First-principles data

PBE predicts that cubic AlB$_{3}$P$_{4}$ (space group #215) has an atomic volume of 14.0 A^3/atom.

PBE predicts that Sb substituting for Sn (site 1 of 2) in Sn2Si3Ge5 (space group Cm) (1 in 6) (remark: doubtful) has a substitution energy E$_{sub}$ of 0.28 eV.

PBE predicts that the Nb$_{Ta}$ defect (next to 4 Cd, 4 Sc and 4 Ta) in tetragonal Sc$_{3}$Ta$_{3}$Cd$_{2}$ (space group #115) (1 of 12 replaced) has a substitution energy E$_{sub}$ of -0.09 eV.

r2SCAN gives trigonal ordered Mg$_{0.5}$Cd$_{0.5}$O (space group #156) a m$_{e}$* of 0.25 m₀.

PBEsol gives a thin film exposing the (100) face of CaCO (thickness of about 9 Å, with substitution of the outermost C by B) an electronic DOS in a window of about ±0.2 eV centered on the Fermi energy of 0.471 states/eV per atom.

r2SCAN predicts that monoclinic ordered Sn$_{0.5}$Ge$_{0.5}$ (space group #11) has an electronic DOS in a window of about ±0.4 eV centered on the Fermi energy of 0.079 states/eV per atom.

r2SCAN predicts that the V$_{B}^{0}$ defect (site 12 of 12) in monoclinic GaB$_{6}$As (space group #5) (32-atom supercell, elemental reference states) has a defect formation energy of 2.96 eV.

rSCAN predicts that monoclinic WRuIr$_{2}$O$_{8}$ (space group #10) (remark: doubtful: it includes the strain energy of another functional's geometry) has a formation energy from the elements of -1.32 eV/atom.

MACE-MPA-0 (machine-learned potential) gives Sr4HfTiNb2O12 (space group I4/mmm) a B$_{0}$ of 168 GPa.

LDA gives a 2D sheet of Bi2SSeTe (space group R3m, No. 160) (3 layers) (remark: doubtful) an IP of 4.92 eV.

PBE gives the (001) face of scheelite-type hafnium(IV) silicate (5.3 Å thin film) an IP of 7.38 eV.

PBE gives the (110) surface of MgAg2Al (space group Fm-3m) (9.2 Å film) an electronic DOS in a window of about ±0.2 eV centered on the Fermi energy of 0.350 states/eV per atom.

PBEsol predicts that the V$_{N}^{0}$ defect in rhombohedral Zr$_{3}$CN (space group #161) (30-atom supercell, elemental reference states) has a defect formation energy of 3.91 eV.

PBEsol gives tetragonal Hf$_{5}$ZrSi$_{2}$O$_{16}$ (space group #119) (remark: doubtful) a harmonic mean of the directional hole effective masses of 2.715 m₀.

r2SCAN gives triclinic Hf$_{2}$TiVO$_{8}$ (space group #1) a calculated widest gap in the density of states around E$_{F}$ of 1.889 eV and a calculated energy gap between occupied and unoccupied states of 0.671 eV.

PBEsol gives the V$_{K}^{0}$ defect (site 2 of 2) in tetragonal K$_{3}$Ta$_{2}$NbO$_{9}$ (space group #123) (30-atom supercell, elemental reference states) a defect formation energy of 4.49 eV.

PET-OMat-S (machine-learned potential) gives the (010) face of orthorhombic TaW (space group #67) (11.5 Å thin film) an E$_{surf}$ of 2.74 J/m^2.

HSE06 predicts that the (11-20) surface of In2CTe (space group R3m) (8.0 Å film) has a calculated minimum direct band gap of 1.199 eV.

PBEsol gives the (101) face of tetragonal Ce$_{2}$BiO$_{2}$ (space group #139) (3.8 Å thin film) a net magnetization of 0.21 μB per atom.

PBEsol predicts that the Sb$_{As}$ defect in cubic ordered GaAs$_{0.25}$P$_{0.75}$ (space group #215) (1 of 4 replaced) has a unit-cell edge length a of 5.521 Å, an average bond length at the dopant site (4 nearest neighbors) of 2.556 Å and a change in cell volume per atom of 1.548 %.

r2SCAN predicts that Nb substituting for Hf (site 2 of 2) in Hf4TiC5 (space group C2/m) (1 in 12) has an electronic DOS in a window of about ±0.4 eV centered on the Fermi energy of 0.146 states/eV per atom.

LDA gives a neutral Te vacancy (next to 3 Ge and 3 Sb) in Ge2SbAlTe5 (space group P3m1) (36-atom cell, from the pure elements) (remark: doubtful: it includes the strain energy of another functional's geometry) a defect formation energy of 2.03 eV.

PBE+D3(BJ) predicts that the Mg$_{Al}$ defect (site 2 of 2) in rhombohedral dialuminum tritelluride (space group #146) (25% Mg substitution) has a calculated widest gap in the density of states around E$_{F}$ of 0.405 eV and a calculated energy gap between occupied and unoccupied states of 0.000 eV. In the lab, undoped Al2Te3 (phase not stated) shows a band gap of 2.4 eV.

PBE gives monoclinic Mg$_{2}$GeSiN$_{4}$ (space group #7) a unit-cell edge length a of 5.126 Å, a b-axis length of 5.429 Å and a lattice parameter c of 8.325 Å.

PBEsol gives the (110) face of rock-salt lanthanum monophosphide (12.7 Å thin film) a calculated bandgap of 0.00 eV.

revTPSS gives a two-dimensional crystal of ordered Sn$_{0.75}$Ge$_{0.25}$Se (remark: doubtful) an IP of 4.39 eV.

PBE gives Ti3SnO8 (space group C222) a θ$_{D}$ from elastic constants of 482.4 K.

optB88-vdW predicts that the (001) surface of MoPt2 (space group Immm) (4.1 Å film) (remark: doubtful: it includes the strain energy of another functional's geometry) has an E$_{surf}$ of 2.55 J/m^2.

HSE06 gives the (100) face of orthorhombic silicon(IV) oxide (space group #33) (10.3 Å thin film) a calculated minimum direct band gap of 3.813 eV. Experimentally, bulk SiO2 (P42/mnm) has an optical gap of 8.75 eV (single crystal, 290 K, optical absorption threshold).

HSE06 gives the (100) face of orthorhombic aluminum orthoniobate (space group #65) (9.5 Å thin film) a calculated bandgap of 0.66 eV.

PBE gives the (001) face of rock-salt titanium(III) nitride (space group #225) (4.2 Å thin film) an average nearest-neighbor distance ⟨d$_{NN}$⟩ of 2.068 Å, a distance between the top and bottom atomic planes of the slab of 2.210 Å and a shortest interatomic distance of 2.068 Å.

PET-OMAD-S (machine-learned potential) gives TiVSi4 (space group Amm2) a formation energy from the elements of -0.54 eV/atom.